Calculations on stannite-type Cu2CdSnSe4 (-0.8% (001) biaxial strain) with PET-OMAD-S (machine-learned potential) (remark: without LO-TO splitting) yield a maximum zone-center phonon frequency (no LO-TO splitting) of 223 cm-1.
Calculations on Mn4HgPb in P-6m2 (-1.2% biaxial strain in the (10-10) plane) with LDA yield a net spin moment of 0.08 μ_B/atom.
Calculations on SiGe in P3m1 (+2.4% biaxial strain in the (0001) plane) with PBEsol yield a lattice strain perpendicular to the (0001) planes of -0.942 %.
Calculations on AlB3P4 in P-43m, cubic (ε_[111] = +1.5%, uniaxial) with PBEsol yield a lowest ω_opt(Γ) (< 0 if imaginary) of 208.0 cm-1.
With LDA, we obtain for AlTiGeN in P-6m2, hexagonal (-3% (0001) biaxial strain) (remark: doubtful: the k-mesh, or the interpolation on it, may be too coarse) a DOS within ~0.2 eV of EF of 0.329 states/eV per atom.
Calculations on c-HfO2 (P = 8 GPa) with MS2 yield an atomic volume of 10.4 Å³/atom. In experiments on HfO2 (Fm-3m) at ambient pressure, the volume is 11.15 Å³/atom (diffraction).
With WC, we obtain for ferroelectric LiNbO3 in R3c, rhombohedral (remark: doubtful) an electron effective mass of 1.39 mₑ.
With LDA, we obtain for Ti3MoAl8 in Amm2, orthorhombic (remark: doubtful: it includes the strain energy of another functional's geometry) a formation enthalpy of -0.38 eV/atom.
Calculations on Ti3PtSi4 in P21/m (+2.4% uniaxial strain along [100], other dimensions held) with PET-MAD-S 1.6 (machine-learned potential) yield an E_strain of 5.006 meV/atom and a uniaxial stress (+ tensile, − compressive) of 4.430 GPa.
With PBE+D3(BJ), we obtain for ordered Sn0.5Ge0.5Se2 in P2/m, monoclinic (+2% axial strain along [001] at fixed cross-section) an avg. NN distance rNN of 2.631 Å, a shortest Ge–X distance (X in the first shell) of 2.607 Å and a longest Ge bond length in the first coordination shell of 2.630 Å.
With PBE+D3(BJ), we obtain for Ga4Al2N5P in P3m1 a DOS within ~0.4 eV of EF of 0.044 states/eV per atom.
Calculations on Ni3S2 in R32, rhombohedral with PBE yield a DOS within ~0.2 eV of EF of 0.388 states/eV per atom.
Calculations on ordered ZnS0.6Te0.4 in R3m, rhombohedral with PET-OMat-S (machine-learned potential) yield a single-crystal elastic constant C44 of 21.82 GPa, a polycrystalline Poisson's ratio ν (Hill average) of 0.294, a polycrystalline longitudinal sound velocity of 4.302 km/s, a transverse elastic wave velocity in the polycrystal of 2.324 km/s and an elastic-constant Debye temperature TD of 268.4 K.
With WC, we obtain for Sr2ScNbO6 in I4/m, tetragonal (remark: doubtful) an electron effective mass of 0.75 mₑ.
With r2SCAN, we obtain for HfTi2W3N6 in P3m1 (-1% biaxial strain in the (0001) plane) a DOS within ~0.4 eV of EF of 0.348 states/eV per atom, an E_strain of 4.403 meV/atom and an average in-plane stress (tensile positive) of -6.632 GPa.
Calculations on Cd4SeTe3 in P3m1 (+2% biaxial strain in the (0001) plane, other dimensions held) with PBE (remark: doubtful: the gap is so narrow that the bands may be inverted) yield an electron effective mass of 0.04 mₑ.
Calculations on Rb3K3Ag2O2 in P4mm, tetragonal with PBE+D4 (remark: doubtful: the gap is so narrow that the bands may be crossed or inverted) yield a calculated band-gap energy of 0.06 eV.
Calculations on GaY2BN4 in Cm, monoclinic with revPBE yield a calculated band-gap energy of 0.64 eV.
Calculations on LaYIn2O6 in P3m1, trigonal with r2SCAN yield a lattice parameter a of 3.657 Å, a lattice parameter c of 11.73 Å, a theoretical density of 6.764 g/cc, an avg. NN distance rNN of 2.268 Å, a shortest O–X distance (X in the first shell) of 2.164 Å and a longest O bond length in the first coordination shell of 3.154 Å.
Calculations on CaGe3Se2S2 in P4/mmm, tetragonal with PBEsol (remark: without LO-TO splitting) yield a maximum zone-center phonon frequency (no LO-TO splitting) of 281 cm-1.
With LDA, we obtain for a two-dimensional crystal of AsVSe4 (constrained to the AsNbSe4 lattice) (remark: doubtful) a vacuum work function of 5.47 eV.
With PBE, we obtain for VTa2NbN4 in P3m1, trigonal a theoretical density of 9.299 g/cc, an avg. NN distance rNN of 1.947 Å, a lattice parameter a of 3.133 Å, a lattice parameter c of 11.80 Å and a V-site bond length averaged over the 4 nearest neighbours of 1.918 Å.
Calculations on ordered Si0.5Ge0.25Sn0.25 in R3m, rhombohedral (ε_[0001] = +1%, uniaxial) with PBE yield a DOS within ~0.2 eV of EF of 0.068 states/eV per atom.
With TPSS, we obtain for WMoP3Bi in Cm, monoclinic a DOS within ~0.2 eV of EF of 0.193 states/eV per atom.
With PET-OMat-S (machine-learned potential), we obtain for CdPbSe2 in P4/mmm a Hill-averaged shear modulus GH of 25.13 GPa, a VRH Young's modulus of 64.19 GPa, a single-crystal elastic constant C11 of 80.37 GPa, a single-crystal elastic constant C12 of 45.86 GPa, a single-crystal elastic constant C13 of 18.09 GPa and a single-crystal elastic constant C33 of 107.4 GPa.
Calculations on ordered Ta0.5Nb0.5Ru3 in P4/mmm, tetragonal (+0.8% (001) biaxial strain) with LDA yield an atomic volume of 14.0 Å³/atom.
With PBEsol, we obtain for zinc-blende AlP in F-43m (-1.6% uniaxial strain along [110]) a calculated lowest direct bandgap of 3.077 eV. Experimentally, unstrained AlP (F-43m) has a smallest direct gap of 3.6 eV (298 K, at zone centre).
With PET-MAD-S 1.6 (machine-learned potential), we obtain for TaNb2N3 in C2/m, monoclinic (P = 7.5 GPa) an atomic volume of 10.5 Å³/atom.
Calculations on SnSi3C2Ge2 in P3m1, trigonal with TPSS yield a DOS within ~0.2 eV of EF of 0.203 states/eV per atom.
With PET-OMat-S+D3(BJ) (machine-learned potential), we obtain for ordered Sc0.6In0.4N in I4/mmm, tetragonal a K0 of 188 GPa.
Calculations on Al7Te10 in R32, rhombohedral (+1% (10-10) biaxial strain) with LDA (remark: doubtful: the k-points may have missed a band edge, or a crossing of bands) yield an electron effective mass of 0.71 mₑ.
With PBE, we obtain for Hg2AsI in R-3m, rhombohedral a formation enthalpy of -0.02 eV/atom.